First-principles data

- Zr5MoSi4 in P4/m: HSE06 formation enthalpy -0.93 eV per atom
- IrAl2 in Fm-3m: HSE06 (remark: doubtful: it includes the strain energy of another functional's geometry) formation enthalpy -0.80 eV per atom
- 3R-NbSe2 in R3m, -1.5% uniaxial strain along [11-20]: LDA DOS within ~0.2 eV of E_F 0.861 states/eV per atom, average electron speed at the Fermi level 2.676 10⁵ m/s, energy relative to the unstrained structure 2.225 meV per atom, uniaxial stress (tension positive) -2.197 GPa
- Cd4Zn2Se5Te in P3m1, at 2 GPa: N12 volume 26.4 Å³/atom
- BAl3AsSb3 in R3m: r2SCAN (remark: without LO-TO splitting) ω_max(Γ) 549 1/cm
- NiCdGa in Amm2: HSE06 theoretical band-gap energy 0.00 eV
- Mn2SnS4 in Cmmm: HSE06 (remark: without LO-TO splitting) ω_max(Γ) 311 1/cm
- V3B4 in Immm, -1% uniaxial strain along [100]: AM05 DOS within ~0.2 eV of E_F 0.412 states/eV per atom
- SiC in P-6m2, -1% uniaxial strain along [0001]: r2SCAN+rVV10 volume 13.9 Å³/atom [expt.: unstrained SiC (R3m): volume = 10.33 Å³/atom (diffraction)]
- Gd6TeO12 in R-3: HSE06 (remark: without LO-TO splitting) ω_max(Γ) 706 1/cm
- HfNi4 in I4/m, on the lattice of TaNi4: PBEsol DOS within ~0.2 eV of E_F 1.029 states/eV per atom
- Ca2Ti2SnSiO10 in C2: HSE06 theoretical band-gap energy 4.35 eV